[GGA-PBEsol] ordered Si0.5Ge2.5P4 in Pm (remark: doubtful: it includes the strain energy of another functional's geometry): E_form = 0.24 eV per atom
[LDA] ordered W0.5Mo0.5O3, atomically thin sheet, +1.6% biaxial strain in its plane (remark: doubtful): EA = 6.75 eV
[GGA-PBEsol] rock-salt ThN in Fm-3m: volume = 16.8 Å^3/atom; vs experiment: volume = 17.01 Å³/atom (diffraction)
[revPBE] CaPbTe2 in P4/mmm: calculated smallest direct gap = 1.140 eV
[LDA] ordered GeS0.5Se0.5, atomically thin sheet, -2.4% biaxial strain in its plane (remark: doubtful): valence band maximum below the vacuum level = 4.55 eV
[r²SCAN] AlTaO4 (aluminium tantalate) in P1, Cm order with 62% unlike pairs: ρ = 6.064 g/cm3, average nearest-neighbor distance ⟨d_NN⟩ = 1.807 Å; vs experiment: AlTaO4 (alumotantite, Pbcn): density = 7.47 g/cm³
[GLLB-SC] Mg4Se3S in Pm-3m, +3.6% shear strain between [001] and [110]: calculated band gap = 3.84 eV
[GGA-PBEsol] Sc2AgCuCl8 in P-4, +4.5% biaxial strain in the (110) plane, other dimensions held: average nearest-neighbor distance ⟨d_NN⟩ = 2.339 Å, smallest first-neighbour distance of scandium = 2.344 Å, d_max from Sc to its first coordination shell = 2.355 Å
[revPBE] Na2CdPb in F-43m: E_form = -0.16 eV per atom
[HSE06] Cu2InAlO4 in C2/m, +1.6% uniaxial strain along [010]: calculated band gap = 2.47 eV
[HSE06@PBE] K2Au4CdS4 in Ibam, +1.5% biaxial strain in the (010) plane: calculated band gap = 2.76 eV; vs experiment: unstrained K2Au4CdS4 (orthorhombic): band gap = 2.79 eV
[GGA-PBE] LuFeB3P in Pbam: max. atomic spin moment m_s = 0.780 μB
[GFN1-xTB (tight binding)] ordered Si0.5Ge0.5 in R3m, -0.5% biaxial strain in the (0001) plane: calculated smallest direct gap = 0.329 eV
[GGA-PBEsol] FeNi2Pt in Pmmm: volume = 11.9 Å^3/atom
[GGA-PBEsol] MgZnO2 in R-3m, -0.75% uniaxial strain along [0001]: a = 3.013 Å, unit-cell parameter c = 14.51 Å, ρ = 5.315 g/cm3, average nearest-neighbor distance ⟨d_NN⟩ = 2.109 Å, smallest first-neighbour distance of oxygen = 2.099 Å, d_max from O to its first coordination shell = 2.138 Å
[GGA-PBE] skutterudite iridium triantimonide, on the lattice of CoSb3: calculated smallest direct gap = 0.412 eV
[SevenNet-l3i5 (machine-learned potential)] Ga2NP in P3m1, -3% biaxial strain in the (0001) plane: volume = 15.6 Å^3/atom
[HSE06@PBE] cubic BZO in Pm-3m, -2% biaxial strain in the (111) plane: calculated band gap = 4.88 eV; vs experiment: unstrained BaZrO3 (cubic perovskite, Pm-3m): band gap = 5.3 eV
[GGA-PBEsol] Al3PSb2 in Imm2: volume = 26.0 Å^3/atom
[r²SCAN] PdTaVS6, atomically thin sheet: net spin moment = 0.22 Bohr magnetons per atom
[GGA-PBEsol] FeCo2 in P-6m2, +2.4% biaxial strain in the (0001) plane: volume = 10.8 Å^3/atom
[r²SCAN] Pb2NbZrO6 in P4/mmm, -1% biaxial strain in the (001) plane: mean density of states in a window of roughly ±0.2 eV centred on E_F = 0.360 states/eV per atom, E(ε) − E(0) = 2.901 meV/atom, mean in-plane stress σ_∥ (positive = tensile) = -3.623 GPa
[GGA-PBEsol] MnRu2Al in I4/mmm: volume = 12.8 Å^3/atom
[LDA] GeBi2Te4, atomically thin sheet: calculated smallest direct gap = 0.681 eV
[WC] HfMo2Nb2N5 in I4mm (remark: doubtful: it includes the strain energy of another functional's geometry): E_form = -1.00 eV per atom
[PET-OMat-S (machine-learned potential)] RbGeBrI2 in Cm, +1.2% uniaxial strain along [001]: E(ε) − E(0) = 0.189 meV/atom, uniaxial normal stress (compression negative) = 0.124 GPa
[r²SCAN] YNi3 in Pm-3m: volume = 14.0 Å^3/atom; vs experiment: YNi3 (R-3m): volume = 14.57 Å³/atom (diffraction)
[GW (G0W0 from PBE)] GaAl3O6 in R3: calculated band gap = 7.80 eV; vs experiment: GaAl3O6 (alloy, R-3c): band gap = 7.88 eV (film, XPS energy-loss onset)
[GLLB-SC] ordered GeS0.5Te0.5 in Cm: average electron effective mass = 0.24 m_e
[GGA-PBEsol] HfZrNb2O8 in Amm2, +2% biaxial strain in the (001) plane (remark: doubtful: the average over energy may be far from the value at the Fermi level itself, and can even change the other way): mean density of states in a window of roughly ±0.4 eV centred on E_F = 0.552 states/eV per atom
[r²SCAN] Pd2Ni6Ge7Si in Pm, -1% biaxial strain in the (001) plane: a = 5.383 Å, length of lattice vector b = 3.414 Å, unit-cell parameter c = 11.94 Å, ρ = 8.339 g/cm3, average nearest-neighbor distance ⟨d_NN⟩ = 2.346 Å, smallest first-neighbour distance of nickel = 2.230 Å
[PBEsol+D3(BJ)] Bi2O2Se (bismuth oxyselenide) in I4/mmm, -1.6% uniaxial strain along [001]: E(ε) − E(0) = 1.696 meV/atom, uniaxial normal stress (compression negative) = -1.901 GPa